First-principles data

NbO4Sc in P-4m2 was studied in WC, where its cell volume per atom equals 10 Å³/atom.
TiSiO4 in P2 (+2.4% biaxial strain in the (001) plane) was studied in PBE, where its a equals 6.069 Å, its length of lattice vector b equals 5.540 Å, its unit cell dimension c equals 9.213 Å, its calculated density equals 2.251 g cm⁻³, its average nearest-neighbour interatomic distance equals 1.687 Å and its d_min(Ti–first shell) equals 1.815 Å.
Within rigid-ion Morse (force field), GeO6Si2 in C2 (sheared by +4.5% between the [100] and [010] axes) is found to have a total energy per atom referenced to zero strain of 3.073 meV/atom and a shearing stress (τ) of 1.589 GPa.
C3Si2Sn in P3m1 was studied in PET-OMAD-S (machine-learned potential) (remark: without LO-TO splitting), where its highest optical phonon frequency at Γ equals 898 cm⁻¹.
Within PBEsol, B2Fe2MnPd in Cmm2 is found to have a net magnetization of 0.8 Bohr magnetons per atom.
Within PBEsol, Fe4CoNi3 in I4/mmm is found to have an average DOS within approximately ±0.2 eV of the Fermi level of 0.879 states/eV per atom, a spin polarization near E_F of -31.14 % and a highest spin magnetic moment among all atomic sites of 2.480 Bohr magnetons.
Within PET-OMAD-S+D3(BJ) (machine-learned potential), GaN2Y in R-3m (remark: without LO-TO splitting) is found to have a highest optical phonon frequency at Γ of 588 cm⁻¹.
CCoMgNi2 in P4/mmm was studied in SevenNet-0 (machine-learned potential) (remark: without LO-TO splitting), where its highest optical phonon frequency at Γ equals 462 cm⁻¹.
Ru3Cu3Al2 in R-3m was studied in PBE, where its calculated density equals 8.438 g cm⁻³, its average nearest-neighbour interatomic distance equals 2.570 Å, its a equals 4.252 Å, its unit cell dimension c equals 20.66 Å and its average distance from the Ru site to the atoms in its nearest-neighbour shell equals 2.734 Å.
LaLu2O6Y in Pm was studied in SCAN, where its theoretical minimum vertical band gap equals 3.987 eV.
C2GeSi in P-6m2 (under 8 GPa) was studied in LDA, where its theoretical E_g equals 0.8 eV.
Within PBE, NaCuH2Se2 in Pccm is found to have a ΔE_f of -0.3 eV per atom.
delafossite AgLuO2 ([11-20] axis strained uniaxially by +0.5%) was studied in PET-OMat-S (machine-learned potential), where its cell volume per atom equals 16 Å³/atom.
Within PBE, B8MnMo in P2/m is found to have a calculated density of 4.968 g cm⁻³, an average nearest-neighbour interatomic distance of 1.826 Å, an a of 4.816 Å, a length of lattice vector b of 2.958 Å, a unit cell dimension c of 5.569 Å and a β (conventional cell) of 90.08 °.
O2PbSTi in P4mm (under 20 GPa) was studied in HSE06, where its theoretical E_g equals 0.6 eV.
HgLuV in Fmm2 (-3% equibiaxial strain in (010), other strain components zero) was studied in PBE, where its net magnetization equals 0.0 Bohr magnetons per atom.
Within HSE06@PBE, S3SeSn2 in Imm2 is found to have a theoretical E_g of 1.3 eV.
Se3Y2 in R-3m was studied in PBE+D3(BJ), where its calculated density equals 5.009 g cm⁻³, its average nearest-neighbour interatomic distance equals 2.791 Å, its a equals 4.093 Å, its unit cell dimension c equals 28.43 Å and its average of the 6 shortest interatomic distances from the Y site equals 2.870 Å. In experiments on Se3Y2 (Fddd), the density is 5.13 g/cm³.
Within LDA, 3C-CSi in F-43m (remark: doubtful: it includes the strain energy of another functional's geometry) is found to have an E − E(P63mc, form 1) of 1.12 meV/atom.
hexagonal Ag2O in P-3m1 was studied in LDA, where its average DOS within approximately ±0.2 eV of the Fermi level equals 0.607 states/eV per atom and its mean Fermi velocity ⟨v_F⟩ equals 4.068 10⁵ m/s.
Within PET-OMat-S (machine-learned potential), N3NbV2 in P-3m1 is found to have a ΔE_f of -1.0 eV per atom.
A two-dimensional structure of GeSb2Se4 was studied in r2SCAN, where its theoretical E_g equals 0.3 eV.
CdMg in P-6m2 was studied in PET-OMat-S (machine-learned potential), where its ΔE_f equals -0.1 eV per atom. Experimentally, CdMg (Pmma) has a formation enthalpy of -16.7 kJ/mol (298 K).
MnNaO2 in P-1 was studied in r2SCAN+rVV10, where its highest spin magnetic moment among all atomic sites equals 3.630 Bohr magnetons. Measurements on it find an ordered moment of 2.92 μB (for Mn, neutron powder diffraction).